Simulation summary

We ran GGA-PBE on a neutral Hf vacancy in ScHfSi (space group P63/mmc) (36-atom cell, from the pure elements) (remark: doubtful: it includes the strain energy of another functional's geometry) and found that its E_form is -0.16 eV.

When La substituting for Th (8-fold site) in Th5Bi3 (space group P63/mcm) (1 in 20) is calculated with r²SCAN, the energy of substitution is -0.48 eV.

When BaSrCuO3 (space group Imm2, no. 44) is calculated with SevenNet-l3i5 (machine-learned potential), the B0 is 88 GPa.

We ran GGA-PBEsol on Li4Ag2PbBi (space group R3m) and found that its lattice constant a is 4.711 Å and its c-axis lattice parameter is 23.20 Å.

When NbRu2Al (space group P4/mmm, no. 123) is calculated with r²SCAN, the density of states within about 0.4 eV of the Fermi energy is 0.279 states/eV per atom.

When Bi3SbSe3Te3 (space group Cm, no. 8) is calculated with PBE+D3(BJ), the mean atomic volume is 30.4 Å3/atom.

We ran GGA-PBEsol on SrCo2P2 (space group I4/mmm, no. 139) and found that its lattice constant a is 3.731 Å and its c-axis lattice parameter is 11.43 Å. In experiments on it, a = 3.794, c = 11.61 Å (diffraction).

When a neutral H interstitial (H_i) in body-centered cubic Nb (pure-element reservoirs, 32-atom supercell) is calculated with GGA-PBE, the E_form is -0.43 eV.

When PbCdTe2 (space group R-3m, no. 166) is calculated with PET-OMat-S (machine-learned potential), the Hill shear modulus is 14.93 GPa, the isotropic Young's modulus in the Voigt–Reuss–Hill (VRH) scheme is 39.91 GPa, the C11 is 58.93 GPa, the C12 is 30.88 GPa, the C13 is 31.54 GPa and the C33 is 60.14 GPa.

When a (10-10)-oriented surface of MgS (space group P6_3mc, no. 186) (slab thickness = 10.5 Å) is calculated with PET-OMat-S (machine-learned potential), the surface energy is 0.84 J/m^2.

When NbSi2 (space group P3_212, no. 153) is calculated with GGA-PBEsol (remark: doubtful: the average over energy may be far from the value at the Fermi level itself, and can even change the other way), the density of states within about 0.4 eV of the Fermi energy is 0.326 states/eV per atom.

We ran GGA-PBE on a (110)-oriented surface of RuNiSi2 (space group P4/mmm, no. 123) (slab thickness = 8.2 Å) and found that its electron work function is 4.68 eV.

We ran LDA on a (11-20)-oriented surface of K2ClBr (space group R-3m, no. 166) (slab thickness = 4.4 Å) and found that its mean nearest-neighbour distance is 2.945 Å, its z_max − z_min of the slab's atomic positions is 2.391 Å and its smallest interatomic separation is 2.904 Å.

We ran mBJ on a Zr dopant on an Y site (Zr_Y) in LiYSe2 (space group R-3m, no. 166) (dopant: Zr, 25%) (remark: doubtful) and found that its net μ_spin per cell is 0.001 Bohr magnetons and its maximum local spin moment is 0.000 Bohr magnetons.

When C substituting for N (site 1 of 6) in InGa5N6 (space group Cm) (1 in 18) is calculated with HSE06@PBE (remark: doubtful), the calculated largest spacing between adjacent energy levels near the Fermi level is 0.697 eV.

When a neutral Si vacancy (V_Si) (site 1 of 6) in Ti3TaSi8 (space group Cm, no. 8) (pure-element reservoirs, 24-atom supercell) is calculated with GGA-PBEsol, the E_form is 0.57 eV.